Computed values

crystal	symmetry	case	measured	theory	remark	result
hexagonal diamond Sn	P63/mmc	started as P63/mmc	-	WC	-	D(E) averaged from about 0.2 eV below to about 0.2 eV above E_F 0.055 states/eV per atom
Co2NiSi6	P-3m1	+5.4% shear strain between [1-100] and [11-20]	-	optB88-vdW	-	D(E) averaged from about 0.2 eV below to about 0.2 eV above E_F 0.256 states/eV per atom; strain energy per atom 8.485 meV/atom; τ 3.906 GPa
β-ZnNi	Pm-3m, #221	at the lattice parameters of NiMn	-	DFT-PBE	-	D(E) averaged from about 0.2 eV below to about 0.2 eV above E_F 0.622 states/eV per atom; average v_F 4.382 10⁵ m/s; maximum atom-resolved spin moment 0.000 Bohr magnetons
orthorhombic ruthenium diboride	-	+2.4% biaxial (001) strain at constant perpendicular cell length	-	DFT-r2SCAN	-	D(E) averaged from about 0.2 eV below to about 0.2 eV above E_F 0.192 states/eV per atom; strain energy per atom 20.95 meV/atom; avg. in-plane stress (+ = tension) 14.79 GPa
tetragonal HgCdTe2	P4/mmm, #123	uniaxial strain ε = -0.75% along [001]	-	DFT (LDA)	-	D(E) averaged from about 0.2 eV below to about 0.2 eV above E_F 0.466 states/eV per atom; strain energy per atom 0.474 meV/atom; uniaxial stress (tension positive) -0.796 GPa
trigonal AlGaNSb	P3m1, #156	-	-	DFT-PBE	-	D(E) averaged from about 0.2 eV below to about 0.2 eV above E_F 0.353 states/eV per atom
MnTe	P63/mmc	-	ordered moment = 4.62 μB (for Mn, at 2 K, by neutron diffraction, on a single crystal)	DFT-PBEsol	not the ground state	D(E) averaged from about 0.2 eV below to about 0.2 eV above E_F 0.974 states/eV per atom; spin polarisation in the vicinity of the Fermi level -33.29 %; maximum atom-resolved spin moment 3.519 Bohr magnetons
trigonal Sn2CuCoZr2	P3m1, #156	-	-	DFT-PBEsol	doubtful	D(E) averaged from about 0.2 eV below to about 0.2 eV above E_F 0.153 states/eV per atom